First-principles data

Compound, Symmetry, System, Method, Calculated electronic band gap [eV], measured
CdZn4O5, I4/mmm, -, LDA, 0.00, -
gold thallium iodide (AuTlI4), C2/m, -, HSE06, 1.34, -
cesium lead bromide (CsPbBr3), P4/mbm, "(001) in-plane biaxial strain of +2.4%, no out-of-plane cell relaxation", DD-RSH-CAM, 3.39, -
Ru-Cu compound Ru4Cu, I4/m, -, PBEsol, 0.00, -
Co-Ni-Ta-V compound Co6NiTa2V2, P3m1, -, BEEF-vdW, 0.00, -
Mo2Ag3Co3, Amm2, -, r²SCAN, 0.00, -
Ni-Cu compound NiCu, Pm-3m, -, PBEsol, 0.00, -
C12H10S2, P21/c, -, HSE06+D3, 2.97, -
Ca-La-Zn compound CaLa2Zn6, P6/mmm, +1.5% [0001] uniaxial strain, WC, 0.00, -
Li2GeO3, Cmc21, -, HSE06, 5.64, optical gap = 6.0 eV
cesium mercury sulfide (Cs2Hg2S3), C2/m, -, HSE06, 1.54, -
V2MoSe4Te2, P3m1, -, r2SCAN+rVV10, 0.00, -
Li3NbS2Se2, Cmm2, "(100) biaxial strain, ε = -1.6%", r2SCANh, 3.43, -
tantalum tungsten selenide (TaW3Se8), Pmm2, -, optPBE-vdW, 0.00, -
C2H8NO2P, P21/c, -, PBEsol+D3(BJ), 5.15, -
Ga4Sb4P5As3, Pmm2, at the lattice parameters of Ga4Al4P5As3, r²SCAN, 0.00, -
BaAu2SiSe4, I222, -, DD-r2SCANH, 2.03, -
CuCdAlSe3, Cm, -, r²SCAN, 0.63, -
sodium indium nickel fluoride (Na2InNiF8), P2/m, -, rev-vdW-DF2, 0.60, -
tin zinc nitride (Sn3ZnN2), P63/mmc, -, optB88-vdW, 0.00, -
RuCo2GeSi2, Amm2, "uniaxially strained by +2% along [001], zero transverse strain", PBEsol, 0.00, -
Pb2Zn3S5, R3m, -, GW (G0W0@r2SCAN), 1.39, -
Ti-Al compound Ti5Al, Cmmm, "(001) biaxial strain, ε = -0.8%", r²SCAN, 0.00, -
lutetium fluoride (LuF3), Pmmn, -, HSE06, 8.68, -
Li2SiS3, Cmc21, -, PBEsol, 2.94, -
scandium silver selenide (ScAgSe2), P212121, -, GW (G0W0@r2SCAN), 1.91, -
Hf3Pd, Pm-3n, -, SOGGA, 0.00, -
molybdenum sulfide (MoS2), C2/m, -, SCAN, 0.00, -
LaAu, P63/mmc, on the lattice of LaPt, HSE06, 0.00, -
Nb2MoGe2Si4, C2, external pressure of 6 GPa, LDA, 0.00, -
In4B2P3As3, P3m1, -, r²SCAN, 0.00, -
Sr2Ti2P2OF2, I4/mmm, -, AM05, 0.00, -